DFT results

Al2SiO5 (Cmcm) by PBEsol -> atomic volume 9.3 A^3/atom; vs expt.: Al2SiO5 (P-1): volume 9.19 Å³/atom (diffraction)
M'-type YTaO4, neutral missing tantalum atom (v_Ta), 24-atom supercell by AM05 -> M_tot per cell 3.064 Bohr magnetons, largest atomic spin magnetic moment 0.907 Bohr magnetons
TiVC2 (R-3m), (10-10) surface, 5.2 Å film by LDA -> work function φ 4.11 eV
AuIn(110) surface (P4/mmm), film 10.7 angstroms in thickness by PBE+rVV10L (remark: doubtful: it includes the strain energy of another functional's geometry) -> surface energy 0.58 J/m2
ordered W0.5Mo0.5N(100) surface (Pnnm), film 9.8 angstroms in thickness by LDA -> near-Fermi-level density of states (DOS, window half-width ≈ 0.2 eV) 0.472 states/eV per atom
CuPt-ordered In0.5Ga0.5As(11-20) surface (R3m), film 6.3 angstroms in thickness by PBEsol -> ionization energy 5.03 eV
InGaZnO4(11-20) surface (R3m), film 5.0 angstroms in thickness by PBE -> surface energy 1.06 J/m2
Hg3Zn2CdS3Se3 (P31m), neutral missing sulfur atom (v_S) (next to 1 Cd and 3 Hg), relative to the pure elements, supercell of 36 atoms by MACE-MPA-0+D3(BJ) (machine-learned potential) -> defect formation enthalpy ΔHf 1.64 eV